We ran DFT-r2SCAN on the (100) surface plane of BiGaIrNi [Pmn21] (thickness t = 7.8 Å) and found that its mean nearest-neighbor separation is 2.485 Å, its z_max − z_min of the slab's atomic positions is 7.007 Å and its shortest nearest-neighbor distance is 2.401 Å. When the (11-20) surface plane of AlGaP2 [P3m1] (thickness t = 7.8 Å) is calculated with HSE06@PBE, the electron affinity χ is 3.51 eV. When the (100) surface plane of HfNZr [Cmmm] (thickness t = 7.5 Å) is calculated with DFT-r2SCAN, the surface energy is 2.25 J/m2. When CsRbScInF6 [F-43m] is calculated with DFT (LDA), the average electron effective mass is 0.97 m₀. We ran PBE+D3(BJ) on 6H-PbI2 [P3m1] and found that its V/N is 41.9 Å^3/atom. As measured, it has a volume of 41.84 Å³/atom (diffraction). We ran DFT (LDA) on TiSiC2 [P63mc] and found that its calculated widest gap in the density of states around EF is 0.958 eV and its calculated energy gap between occupied and unoccupied states is 0.958 eV. We ran DFT (LDA) on a sheet of CuO2Sn [P4mm] (1L) (remark: doubtful) and found that its work function Φ is 5.10 eV. We ran WC on the (110) surface plane of silicon-II (thickness t = 6.7 Å) and found that its work function Φ is 4.89 eV. In the lab, Si (Fd-3m) shows a work function of 4.7 eV (single crystal, (110) face, clean reconstructed surface). When the (010) surface plane of Co2FeMn [Imm2] (thickness t = 6.0 Å) is calculated with DFT-PBEsol, the net magnetic moment μ is 2.35 μ_B/atom. When a sheet of boron nitride (BN) [P-6m2] (3 ML) is calculated with DFT-PBE, the valence band maximum below the vacuum level is 5.78 eV. We ran revPBE on BiMgSbY [P4/nmm] (remark: doubtful) and found that its DOS within ~0.4 eV of EF is 0.481 states/eV per atom. We ran DFT-PBE on nickel at the aluminum position (next to 8 Al and 4 Ti) in AlGaTi [I-4m2] (1 out of 8) and found that its substitution energy E_sub is -0.25 eV. When C3Si [R3m] is calculated with HSE06@PBE, the calculated direct band gap is 4.196 eV. When silicon at the phosphorus position (site 4 of 5) in In6P5Sb [P1] (1 out of 15) is calculated with DFT-PBEsol, the a is 4.202 Å, the lattice parameter b is 8.492 Å, the lattice parameter c is 9.514 Å, the average bond length at the dopant site (4 nearest neighbors) is 2.545 Å and the relative variation of the volume per atom is 0.176 %. When the (100) surface plane of alpha-PbO2-type germanium dioxide [Pbcn] (thickness t = 8.6 Å) is calculated with LAK (remark: doubtful: it includes the strain energy of another functional's geometry), the surface energy is 1.91 J/m2. We ran DFT-r2SCAN on fluorine at the carbon position in C2HfZr [R-3m] (1 out of 14) and found that its substitution energy E_sub is -3.23 eV.